Simulation summary

We ran rev-vdW-DF2 on a sheet of Ge4SSeTe2 (+1% biaxial strain in its plane) and found that its conduction band minimum below the vacuum level is 3.9 eV.
When MgZn₂S₂Se (P3m1) is calculated with DFT-PBE, the computed smallest valence-to-conduction band gap at the same k-point is 1.697 eV.
When SnO (Pmn2₁) (-3% biaxial strain parallel to (010)) is calculated with rVV10, the atomic volume is 19 A^3/atom. Measurements on unstrained SnO (P4/nmm) find a volume of 18.13 Å³/atom (296 K, diffraction).
We ran SCAN on WAs (P6₃mc) and found that its average DOS within approximately ±0.2 eV of the Fermi level is 0.930 states/eV per atom.
When a 2D form of In₆Se₅S (uniaxial strain of +2% parallel to the shortest primitive vector, no Poisson relaxation) is calculated with r2SCAN+D3(BJ), the energy relative to the unstrained structure is 2.497 meV per atom and the 2D uniaxial stress σ (positive in tension) is 1.136 N/m.
We ran GW (G₀W₀@PBE) on Zn₂SeTe (P4̄m2) and found that its computed smallest valence-to-conduction band gap at the same k-point is 1.647 eV. Measurements on ZnSe0.5Te0.5 (alloy, F-43m) find a band gap of 2.3 eV.
When CoAgAl (I4mm) (-1.6% [001] uniaxial strain) is calculated with rev-vdW-DF2 (remark: doubtful), the average DOS within approximately ±0.2 eV of the Fermi level is 0.463 states/eV per atom.
We ran DFT (LDA) on In₃CuSn (Cm) and found that its atomic volume is 22 A^3/atom.
We ran DFT-PBEsol on GeSi3C4 (R3m) (at 20 GPa) and found that its relative volume variation is -9.402 %.
When FeCoPtPd (Pmmm) is calculated with DFT-PBEsol, the atomic volume is 13 A^3/atom.
We ran r2SCAN+D3(BJ) on Mo₃ReS₆Se₂ (Cm) and found that its atomic volume is 18 A^3/atom.
When V₃S₄ (C2/m) (ferromagnetic) is calculated with DFT-PBE, the average DOS within approximately ±0.4 eV of the Fermi level is 0.550 states/eV per atom, the near-EF spin polarization is 19.05 % and the highest spin magnetic moment among all atomic sites is 1.629 μB.
We ran PET-OMat-S (machine-learned potential) on Mn2Co3Ni3 (Pmm2) and found that its enthalpy of formation is 0.0 eV/atom.
When MnSnSe₃ (R3) (non-spin-polarized) is calculated with DFT-PBEsol, the average DOS within approximately ±0.2 eV of the Fermi level is 0.801 states/eV per atom.
When RuIn2 (Fddd) is calculated with DFT-r2SCAN, the compression modulus is 130 GPa.
When Ba₂LaRuO₆ (P1̄) is calculated with SevenNet-0 (machine-learned potential), the atomic volume is 16 A^3/atom. When it is measured, the volume is 15.59 Å³/atom (diffraction).
We ran MACE-MPA-0 (machine-learned potential) on La₂RuGaO₆ (P4/mmm) (remark: without LO-TO splitting) and found that its highest phonon wavenumber at q = 0 (without LO–TO splitting) is 682 cm⁻¹.
When Al₈C₄S₃O (R3m) (+0.5% biaxial strain parallel to (0001)) is calculated with HSE06@PBE, the computed E_gap is 1.3 eV.
We ran DFT (LDA) on MoN (P63/mmc) (remark: doubtful: the average over energy may be far from the value at the Fermi level itself, and can even change the other way) and found that its average DOS within approximately ±0.2 eV of the Fermi level is 0.392 states/eV per atom.
When wurtzite CdTe (P63mc) (+1.5% uniaxial strain along [1-100]) is calculated with Stillinger-Weber (force field), the atomic volume is 35 A^3/atom. As measured, unstrained CdTe (F-43m) has a volume of 34.01 Å³/atom (diffraction).
We ran WC on NbW2Re (P4mm) (remark: doubtful) and found that its Fermi velocity averaged over the Fermi surface is 4.536 10⁵ m/s.
When B1 ZnO is calculated with DFT-PBEsol, the compression modulus is 188 GPa. In experiments on it, the bulk modulus is 194 GPa (powder, 300 K, high-pressure X-ray diffraction).
We ran GW (G₀W₀@PBE) on 1T-HfSe₂ (+1.6% strain along the [112̄0] axis, no transverse cell relaxation) and found that its computed smallest valence-to-conduction band gap at the same k-point is 2.048 eV. When unstrained HfSe2 (1T, P-3m1) is measured, the smallest direct gap is 2.02 eV (reflectivity).
We ran DFT-PBEsol on Ge3SSeTe (Imm2) and found that its enthalpy of formation is -0.2 eV/atom.